Calculated properties

* trigonal ordered InP0.875As0.125 (P3m1): DFT-r2SCAN atomic volume 26 Å³ per atom
* tetragonal Ag-Cu compound AgCu7 (P4/mmm): GFN1-xTB (tight binding) atomic volume 15 Å³ per atom
* calcium oxide CaO: DFT-HSE06 atomic volume 14 Å³ per atom; vs measured: volume = 13.97 Å³/atom (293 K, diffraction)
* tetragonal Ta-Ru-Al compound TaRu2Al (I-4m2): MACE-MPA-0 (machine-learned potential) atomic volume 15 Å³ per atom
* tetragonal lanthanum yttrium aluminum nitride La2YAlN (P4/mmm): DFT (LDA) atomic volume 24 Å³ per atom
* hexagonal LiI: DFT-HSE06 atomic volume 33 Å³ per atom; vs measured: LiI (Fm-3m): volume = 27.00 Å³/atom (diffraction)
* Rb3RhH6 (Fm-3m): WC atomic volume 16 Å³ per atom
* tetragonal SrSeO4 (I41/a), -2.25% (001) biaxial strain: DFT (LDA) atomic volume 13 Å³ per atom; vs measured: unstrained SrSeO4 (P21/c): volume = 14.52 Å³/atom (diffraction)
* tetragonal GaPSe4 (P-42c): r²SCAN+D3(BJ) atomic volume 28 Å³ per atom
* wurtzite BN: DFT-r2SCAN atomic volume 6 Å³ per atom; vs measured: BN (F-43m): volume = 5.91 Å³/atom (diffraction)
* tetragonal beryllium lithium gallium selenide Be2LiGaSe4 (I-42m): DFT-PBEsol atomic volume 19 Å³ per atom
* tetragonal hafnium gallium phosphide Hf4GaP (I422): DFT-r2SCAN atomic volume 19 Å³ per atom
* triclinic double perovskite MoMgSr2O6: DFT-HSE06 atomic volume 12 Å³ per atom; vs measured: volume = 12.29 Å³/atom (diffraction)
* monoclinic ordered Ag2Si0.5Ge0.5Se3 (Cm): DFT-PBEsol atomic volume 25 Å³ per atom
* tetragonal Ir-Pt-Cu compound IrPtCu2 (P4mm): vdW-DF3-opt1 atomic volume 13 Å³ per atom
* Fr6Se2IBr (P-6m2): DFT-PBEsol atomic volume 56 Å³ per atom